First-principles data

Formula  Space group  Case  lab value  Method  Cell volume per atom [Å3/atom]
YP  Fm-3m  -  volume = 22.57 Å³/atom (diffraction)  PW91  22.8
CdIn2Se4  P-42m  -0.5% biaxial strain in the (001) plane  -  PBEsol  28.2
BeCo₂Ti  #225  -  -  PET-OMat-S (machine-learned potential)  10.9
Rh₂Pb₂O₅  #123  -  -  MACE-MPA-0 (machine-learned potential)  14.1
GaInSSe  #160  (0001) in-plane biaxial strain of +0.8%  -  MACE-MPA-0+D3(BJ) (machine-learned potential)  26.5
Al₄GaP₄As  #160  under 6 GPa  -  LDA  19.2
Ni₄ZrSrP₄  #12  (100) in-plane biaxial strain of -0.5%  -  PBEsol  13.6
BAlN₂  #187  -  -  SevenNet-l3i5+D3(BJ) (machine-learned potential)  10.1
TaSiC2  Pm  -2% biaxial strain in the (001) plane  -  MACE-MPA-0 (machine-learned potential)  12.0
ZnCs₂SeSO₆  #166  (0001) in-plane biaxial strain of +0.5%  -  LDA  15.8
In2B3N5  Fmm2  -  -  rev-vdW-DF2  11.5
SnHfSr₂O₆  #83  under 8 GPa  -  RPBE  13.5